Formula, Space group, Case, Method, Remark, Atomic volume [Å3/atom], experiment
Ge2BiSe3, C2/m, -, r2SCAN+rVV10, -, 28.3, -
Mg2SnSe4, Fd-3m, -0.8% biaxial strain in the (001) plane, MS0, -, 24.7, -
Ba4Ta2O9, P6_3/m, -1.2% uniaxial strain parallel to [1-100], DFT (PBEsol), -, 17.3, unstrained Ba4Ta2O9 (P63/m): volume 17.83 Å³/atom (diffraction)
Ca2TiO4, I4/mmm, -, DFT (PBEsol), -, 12.3, -
InBiSe2, R3m, +1.5% uniaxial strain parallel to [1-100], r2SCAN+rVV10, -, 29.4, -
Hf4Co2Cu, R-3m, +2.4% uniaxial strain parallel to [0001], DFT (PBEsol), -, 17.2, -
CaRhBr6, R-3, -, DFT (PBEsol), -, 27.0, -
Zr6In2N, P4/mmm, +0.5% uniaxial strain along [110], DFT (r2SCAN), -, 20.2, -
Sn2CdBi2, I4/mmm, -, DFT (PBEsol), -, 29.3, -
KRuO3, Pm-3m, -, DFT (r2SCAN), -, 11.6, -
ordered Cs2Tl2Te2Se0.5S0.5, P-1, (001) plane strained biaxially by -1.5%, DFT (r2SCAN), -, 42.6, -
Cu2N2C2SO, Pm, -, SevenNet-l3i5+D3(BJ) (machine-learned potential), doubtful: it relaxed to a cell whose proportions differ from the given one's by over 8%, 14.6, -
ordered LaAl0.75Ga0.25, C2/m, -, hybrid DFT (HSE06), -, 26.4, -
CuBC4N4, P-43m, (110) plane strained biaxially by +2%, TM, -, 15.8, -
Ta3SnC4, Pm, -, PET-OMat-S (machine-learned potential), -, 13.8, -
BaAg2AlSe4, I222, -, PET-OMat-S (machine-learned potential), -, 26.7, -
NiGe, P213, -2% uniaxial strain along [111], DFT (r2SCAN), -, 12.7, unstrained NiGe (Pnma): volume 13.40 Å³/atom (diffraction)
C10H4N2S2, P-1, under 4 GPa, rVV10, -, 10.5, "C10H4N2S2 (P-1) at ambient pressure: volume 12.78 Å³/atom (173 K, diffraction)"
Ba2UMgS6, Fm-3m, -, DFT (PBEsol), -, 24.7, -
Ti2Ta3V3, Immm, under 20 GPa, DFT (r2SCAN), -, 14.6, -
Sn3SeTe2, P-3m1, -, DFT (r2SCAN), -, 30.5, -
La4Bi3Te, P2/c, (100) plane strained biaxially by +0.5%, DFT (PBEsol), -, 34.8, -
Ti3Cu4SiGe, P-6, -, DFT (r2SCAN), -, 13.8, -
BiAsTe3, R3m, -, HSE06+D3, -, 30.7, -